First-principles data

Compound; Symmetry; Case; Theory; Calculated E_gap [eV]; experiment
InAgCl4; I-4; external pressure of 1.5 GPa; DD-r2SCANH; 5.36; -
TaAgTlKSe4; I222; -; DD-r2SCANH; 2.91; -
ScSbSe; I4/mmm; -; HSE12s; 0.00; -
tetradymite (Bi2Te2S); -; -3% uniaxial deformation along [11-20], cell otherwise fixed; HSE06; 0.73; unstrained Bi2Te2S (R-3m): band gap = 0.22 eV (polycrystal, from the Seebeck coefficient against temperature)
Al3GaZn2Ta6; C2; -; HISS; 0.00; -
Cu4ZrMg2Ge; P4/mmm; -; HSE06; 0.00; -
Al3InP3As; P3m1; using the GaAl3P3As cell parameters; HSE06; 2.05; -
Cu2Ag3; Fmmm; -; HSEsol; 0.00; -
CuKC2; P4_2/mmc; -; HSE06; 3.26; -
Al2GaN3; P3m1; biaxially strained by +2% in the (0001) plane; r²SCAN; 3.37; Al2GaN3 (alloy, P63mc): band gap = 4.87 eV (film, optical transmittance and reflectance)
TiTaAl4; Amm2; -; HSE12; 0.00; -
MoW3S4O4; Pm; -; r2SCAN+D3(BJ); 0.81; -